DFT results

Within PBEsol, a Hg(In) center in beta-tin-type InSb (under -1% of biaxial strain in the (001) plane, 25% Hg) is found to have an average DOS within approximately ±0.4 eV of the Fermi level of 0.425 states/eV per atom. A N(O) center (4-fold site) in MgCdSn2O6 in R3, #146 (16.7% N) was studied in LDA, where its net spin magnetisation per cell equals 1 μ_B and its max. atomic spin moment ms equals 0.650 μ_B. Within r2SCAN+D3(BJ), a Cl(S) center in TiSSe in P-3m1, #164 (1 in 8) is found to have a substitutional energy of -0.54 eV. Within PET-OMat-S (machine-learned potential), CoAl in R-3m, #166 is found to have an atomic volume of 12.4 Å3/atom. Within r2SCAN+rVV10, Hg substituting for In in Ag6InSn in Pmm2 (1 in 4) is found to have an average DOS within approximately ±0.4 eV of the Fermi level of 0.279 states/eV per atom. Within PBE+D3, CuSnO2 in P4mm is found to have an average DOS within approximately ±0.2 eV of the Fermi level of 0.318 states/eV per atom and a mean carrier speed at the Fermi energy of 4.127 10⁵ m/s. Within PBEsol, a Zr(Hf)^× center (site 2 of 2) in ordered Hf0.75Zr0.25N in P4/mmm, #123 (32-atom cell, from the pure elements) (remark: doubtful: two programs disagree under PBEsol) is found to have a defect formation enthalpy ΔHf of 0.01 eV. Within PBE+D4, a (0001)-oriented film of Ag (about 7 Å thick, with Cu for the outermost Ag) (remark: doubtful) is found to have an average DOS within approximately ±0.2 eV of the Fermi level of 0.350 states/eV per atom. A Sb(Cd) center in ordered Cd0.5Zn0.5Te in P-4m2, #115 (1 in 8) was studied in PBE, where its lattice constant a equals 4.511 angstrom, its unit-cell parameter c equals 6.549 angstrom, its average distance from the dopant site to its 4 nearest neighbors equals 3.016 angstrom and its ΔV_atom/V_atom equals 1.997 %. Within PBE, a Fe(Al) center in TiCo2Al in P4/mmm, #123 (12.5% Fe) is found to have a lattice constant a of 4.110 angstrom, a unit-cell parameter c of 2.933 angstrom, an average distance from the dopant site to its 8 nearest neighbors of 2.508 angstrom and a ΔV_atom/V_atom of 0.013 %. Within PBEsol, ZrScAgHg5 in Amm2, #38 is found to have an average DOS within approximately ±0.4 eV of the Fermi level of 0.579 states/eV per atom and a mixing energy relative to ZrScHg6 and ZrScAg6 in the P-6m2 structure of -12.87 meV per atom. Within PBE, a P(As) center in proustite Ag3AsS3 (1 in 4) (remark: doubtful: it includes the strain energy of another functional's geometry) is found to have a substitutional energy of 0.02 eV. A two-dimensional crystal of WSSe in R3m, #160 (1 layer) was studied in LDA, where its cleavage energy Ecl equals 0.21 J/m2. Within PET-MAD-S 1.6 (machine-learned potential), LiMgF3 in Cmcm, #63 is found to have a formation energy per atom of -3.51 eV/atom. Within PBE, the (010) surface of MgZn2O3 in Imm2 (4.9 Å film) is found to have a mean distance to the closest neighbouring atom of 1.899 angstrom, a height difference between the highest and lowest nuclei in the film of 3.187 angstrom and a minimum interatomic distance of 1.869 angstrom. A Se(S) center (site 2 of 5) in a sheet of ordered Hf0.4Zr0.6S2 (1 in 20) was studied in PBE0, where its ionization energy equals 7.38 eV. The (11-20) surface of Ga3PAsSb in P3m1 (4.1 Å film) was studied in LDA (remark: doubtful: it includes the strain energy of another functional's geometry), where its surface energy σ equals 0.59 J/m2. Within r2SCAN+D3(BJ), InBi in P4/nmm (remark: doubtful: it relaxed to a cell whose proportions differ from the given one's by over 8%) is found to have an average DOS within approximately ±0.4 eV of the Fermi level of 0.273 states/eV per atom. In3AlN4 in Pm was studied in PBE, where its lattice constant a equals 5.610 angstrom, its cell parameter along the b axis equals 3.449 angstrom and its unit-cell parameter c equals 6.021 angstrom. Within r²SCAN, a FeSi-type ZrSb(001) slab (8.4 Å film) (remark: doubtful: it includes the strain energy of another functional's geometry) is found to have a surface energy σ of 1.07 J/m2. Within PBE, a Fe(Cr) center in CrAl5 in P6_322, #182 (1 in 6) (remark: doubtful) is found to have a net spin magnetisation per cell of 0.010 μ_B and a max. atomic spin moment ms of 0.007 μ_B. A Hg(Al) center (next to 4 P) in In5Al2P6As in Imm2, #44 (1 in 4) was studied in PBE, where its lattice constant a equals 4.161 angstrom, its cell parameter along the b axis equals 4.168 angstrom, its unit-cell parameter c equals 41.16 angstrom, its average distance from the dopant site to its 4 nearest neighbors equals 2.581 angstrom and its ΔV_atom/V_atom equals 1.468 %. GaSb was studied in PET-MAD-S 1.6 (machine-learned potential), where its isotropic shear modulus μ (Hill approximation) equals 28.40 GPa, its E_VRH equals 71.26 GPa, its elastic constant C11 equals 73.81 GPa, its elastic constant C12 equals 35.72 GPa, its elastic constant C44 equals 37.12 GPa and its VRH Poisson's ratio equals 0.255. Measurements on it find a shear modulus of 34.2 GPa (isotropic average of measured elastic constants), a Young's modulus of 76 GPa (sphalerite), a C11 of 88.5 GPa (single crystal, 298 K, adiabatic), a C12 of 40.3 GPa (cubic), a C44 of 43.2 GPa (300 K) and a Poisson's ratio of 0.31 (zincblende). Within PBE, an ordered Mg0.25Zn0.75O(010) slab in Amm2, #38 (11.9 Å film) is found to have an EA of 5.80 eV.